First-principles data

InSnF₅ (Immm, No. 71), biaxially strained by -1.5% in the (001) plane
functional: HSE06 hybrid DFT
computed smallest direct gap: 3.898 eV

Ta2O5 (Pmmn), +1.6% biaxial strain in the (100) plane, other dimensions held
functional: PET-OMAD-S (machine-learned potential)
remark: doubtful
energy relative to the unstrained cell: 10.36 meV/atom
mean in-plane stress, positive in tension: 6.926 GPa

Ge₂N₂O (Cmc2₁, No. 36), uniaxial strain ε = +2% along [010]
functional: BEEF-vdW
volume: 14.4 Å³/atom
expt.: unstrained Ge2N2O (Cmc21): volume = 13.68 Å³/atom (diffraction)

Ag₂CdSiSe₄ (Pmn2₁, No. 31)
functional: GGA-PBEsol
volume: 24.9 Å³/atom

Cs₂Li₂ZrSe₄ (C222, No. 21)
functional: r2SCAN meta-GGA
volume: 32.4 Å³/atom

MoS₂ (R3̄m, No. 166)
functional: PBEsol+DMFT
largest lasting moment of a d shell in the paramagnet: 0.101 μB
largest instantaneous moment of a d shell: 1.765 μB
mass enhancement of the quasiparticles: 1.088

Sn₄TeSeS₆ (R3m, No. 160)
functional: B1WC
volume: 24.5 Å³/atom

MnGe₂I₆ (C2/m, No. 12)
functional: r2SCAN+rVV10
largest spin moment on one atom: 4.630 μB